Compound & Space group & System & experiment & Method & Remark & Result \\
\hline
tetragonal CuHf$_{4}$Mn & P4/mmm, no. 123 & +1% uniaxial strain along [100] & - & MS-B86bl & - & calculated E$_{g}$ 0.00 eV \\
rhombohedral ordered CuAl$_{0.5}$In$_{0.5}$O$_{2}$ & R$\bar{3}$m, no. 166 & - & - & DFT-r2SCAN & doubtful: two programs disagree under PBEsol & orientationally averaged effective hole mass (harmonic average) 2.994 mₑ \\
orthorhombic Al$_{8}$CoCu$_{4}$Rh$_{3}$ & Imm2, no. 44 & +0.75% biaxial strain in the (001) plane & - & DFT-r2SCAN & - & average volume per atom 13.1 A^3/atom \\
MnPt2Ni5 & Cmmm & on the lattice of MnFe2Ni5 & - & DFT-PBEsol & - & net spin moment 0.71 Bohr magnetons per atom \\
tetragonal CuPd$_{2}$Ta & I4/mmm, no. 139 & - & - & HISS & - & average DOS within approximately ±0.2 eV of the Fermi level 0.375 states/eV per atom; mean Fermi speed 2.989 10⁵ m/s; VRH shear modulus G 79.80 GPa; polycrystalline Young's modulus (Hill) 213.6 GPa; c$_{11}$ 263.4 GPa; c$_{12}$ 211.7 GPa \\
tetragonal AgBi$_{2}$Pd$_{9}$ & P4/mmm, no. 123 & - & - & PET-MAD-S 1.6 (machine-learned potential) & - & formation energy -0.20 eV/atom \\
tetragonal BiFeO$_{3}$ & P4mm, no. 99 & -1.2% uniaxial strain along [110] & unstrained BiFeO3 (rhombohedrally distorted perovskite, R3c): ordered moment 4.11 μB (single crystal, for Fe) & PBEsol+U & - & maximum spin magnetic moment on a single atom 3.985 μB \\
monoclinic Hg$_{3}$STe$_{2}$ & C2, no. 5 & C2 order with 48% unlike pairs & - & DFT-HSE06 & - & formation energy -0.19 eV/atom \\
ZrIrSi & P-62m & - & - & DFT (LDA) & - & average DOS within approximately ±0.2 eV of the Fermi level 0.351 states/eV per atom \\
Cs3RbSe2 & P-4m2 & - & - & optB88-vdW & - & formation energy -1.18 eV/atom \\
Lu4AsTe3 & Cmmm & at 1 GPa & - & DFT (LDA) & - & calculated E$_{g}$ 0.00 eV \\
tetragonal Al$_{2}$Ru & I4/mmm, no. 139 & +1% uniaxial strain along [001] & - & SG4 & - & energy difference ΔE with respect to the unstrained lattice 0.868 meV/atom; uniaxial stress σ (positive in tension) 2.084 GPa \\
cubic AlNiPb & F$\bar{4}$3m, no. 216 & - & - & mBEEF & - & average volume per atom 18.0 A^3/atom \\
orthorhombic Mg$_{2}$O$_{3}$Pb & Immm, no. 71 & - & - & DFT-PBEsol & - & CBM effective mass 0.29 mₑ \\
monoclinic C$_{3}$Cr$_{2}$Y$_{2}$ & C2/m, no. 12 & -2% biaxial strain in the (001) plane & - & DFT-PBEsol & - & average DOS within approximately ±0.2 eV of the Fermi level 0.606 states/eV per atom; energy difference ΔE with respect to the unstrained lattice 9.430 meV/atom; average in-plane stress (σ$_{xx}$ + σ$_{yy}$)/2 (tensile > 0) -5.998 GPa \\
C17H22B10 & P-1 & - & - & rVV10 & doubtful & orientationally averaged effective hole mass (harmonic average) 4.850 mₑ \\
SnPt2S3Se3 & P3m1 & -2.4% biaxial strain in the (0001) plane & - & r2SCAN+D3(BJ) & doubtful: two programs disagree under rVV10 & orientationally averaged effective hole mass (harmonic average) 0.601 mₑ \\
rhombohedral CaI$_{6}$Li$_{2}$Mg & R3, no. 146 & - & - & SevenNet-l3i5 (machine-learned potential) & without LO-TO splitting & highest-frequency Γ mode without LO–TO splitting 230 1/cm \\
rhombohedral NbS$_{2}$ & R$\bar{3}$m, no. 166 & -1.2% biaxial strain in the (0001) plane & - & HSE06+D3(BJ) & - & average DOS within approximately ±0.2 eV of the Fermi level 0.486 states/eV per atom; mean Fermi speed 5.324 10⁵ m/s \\
Mg3Be2Se4Te & R3m & - & - & PET-OMat-S (machine-learned potential) & - & c$_{44}$ 15.99 GPa; isotropic Poisson ratio (VRH) 0.316; polycrystalline longitudinal sound velocity 4.545 km s⁻¹; polycrystalline shear wave velocity 2.357 km s⁻¹; θ$_{D}$ from the mean sound velocity 271.6 K \\
orthorhombic GaS$_{4}$V & Pnc2, no. 30 & - & - & DFT-HSE06 & - & formation energy -0.52 eV/atom \\
Cs2BaIrO4 & I-4m2 & - & - & DFT-HSE06 & not the ground state & calculated E$_{g}$ 2.31 eV \\
tetragonal Fe$_{3}$GaTl$_{2}$ & P4/mmm, no. 123 & - & - & DFT-PBEsol & - & softest optical mode frequency at q = 0 (negative if unstable) 57.54 1/cm \\
Ir2Pd2CoNi3Si4 & Pmm2 & - & - & DFT-HSE06 & - & calculated E$_{g}$ 0.00 eV \\